PBE+SOC run on HfSiC2 (P3m1), under biaxial strain of -1% in the (11-20) plane finished: computed smallest direct gap = 0.843 eV
GGA-PBE run on MnVS4 (Cmmm) (remark: doubtful) finished: formation energy = -0.65 eV per atom
revPBE run on BiSbTe3, sheet finished: ionization potential = 5.10 eV
PET-MAD-S 1.6 (machine-learned potential) run on KNbO3 (Pm-3m), +1.2% strain applied along the [111] axis (remark: without LO-TO splitting) finished: highest zone-center phonon frequency = 451 cm⁻¹ [observed: unstrained KNbO3 (cubic, Pm-3m): highest zone-centre phonon 815 cm⁻¹ (1180 K, LO3 mode, IR reflectance)]
GGA-PBEsol run on CrO2 (Pnma), FM state finished: density of states within about 0.4 eV of the Fermi level = 0.374 states/eV per atom, spin polarisation near the Fermi level = 99.79 %, largest spin moment on one atom = 1.684 μB
GGA-PBEsol run on Cu2ZnSnS4 (I-4), under biaxial strain of +3% in the (001) plane finished: computed band gap = 0.00 eV
MACE-MPA-0 (machine-learned potential) run on α-KHF2 (I4/mcm), -1.5% strain applied along the [100] axis finished: volume = 14.3 Å³ per atom [observed: unstrained KHF2 (I4/mcm): volume 13.68 Å³/atom (diffraction)]
MS2 run on In2AsBr (P-6m2) (remark: doubtful: it includes the strain energy of another functional's geometry) finished: formation energy = -0.11 eV per atom
GGA-PBEsol run on TaNbO5 (Pmn21), under biaxial strain of -0.75% in the (010) plane finished: volume = 13.7 Å³ per atom
GGA-PBEsol run on VN (Fm-3m), at a pressure of 9 GPa finished: lattice constant a = 4.040 Å, density = 6.544 g/cm³, mean distance to the nearest neighbour = 2.020 Å [observed: VN (Fm-3m) at ambient pressure: a = 4.132 Å; VN (NaCl type, Fm-3m) at ambient pressure: density 6.102 g/cm³ (X-ray density)]
GGA-PBEsol run on V2O3 (Ia-3) finished: density = 4.961 g/cm³, mean distance to the nearest neighbour = 1.952 Å, lattice constant a = 9.293 Å, mean distance from the V site to its 6 nearest neighbours = 2.005 Å [observed: a = 9.394 Å (cubic bixbyite, 298 K, X-ray powder diffraction); V2O3 (R-3c): density 4.85 g/cm³]
PET-MAD-S 1.6 (machine-learned potential) run on Ba2ZrTiO6 (P4mm), +1% strain applied along the [100] axis (remark: without LO-TO splitting) finished: highest zone-center phonon frequency = 730 cm⁻¹
MACE-MPA-0 (machine-learned potential) run on ScZnAlC2 (P-4m2) (remark: without LO-TO splitting) finished: highest zone-center phonon frequency = 576 cm⁻¹
GGA-PBEsol run on Y2InN3 (P-3m1) finished: volume = 13.7 Å³ per atom
WC run on ordered In0.25Al0.75P (R3m), under biaxial strain of -0.75% in the (10-10) plane finished: volume = 21.7 Å³ per atom
GGA-PBEsol run on Cs2InCuO2 (C2/m), on the lattice of Cs2AgCuO2 finished: elastic Debye temperature = 112.5 K
vdW-DF-C09 run on CdZnH2F2 (Cmmm) (remark: doubtful: it includes the strain energy of another functional's geometry) finished: formation energy = -1.02 eV per atom
GGA-PBEsol run on HfMoCSi (R3m) finished: formation energy = -0.44 eV per atom
GFN1-xTB (tight binding) run on ordered Ge0.2Si0.8C (R3m), at the lattice parameters of SnSi4C5 finished: mean electron effective mass = 0.57 electron masses
LDA run on MgCdSn2O6 (R3) finished: mean electron effective mass = 0.21 electron masses
GGA-PBEsol run on TaCd3 (Pm-3m), under biaxial strain of +0.5% in the (001) plane finished: density of states within about 0.2 eV of the Fermi level = 0.353 states/eV per atom, mean Fermi velocity = 5.427 10⁵ m/s, energy relative to the unstrained cell = 0.398 meV/atom, mean in-plane stress, positive in tension = 0.801 GPa
GGA-PBE run on V3S4 (C2/m), spins alternating (010) planes finished: computed band gap = 0.00 eV
LDA run on InGaNAs (P3m1) finished: density of states within about 0.2 eV of the Fermi level = 0.343 states/eV per atom
rev-vdW-DF2 run on WMoSe2Te2 (P3m1) finished: lattice constant a = 3.418 Å, lattice constant c = 13.54 Å, density = 8.400 g/cm³, mean distance to the nearest neighbour = 2.613 Å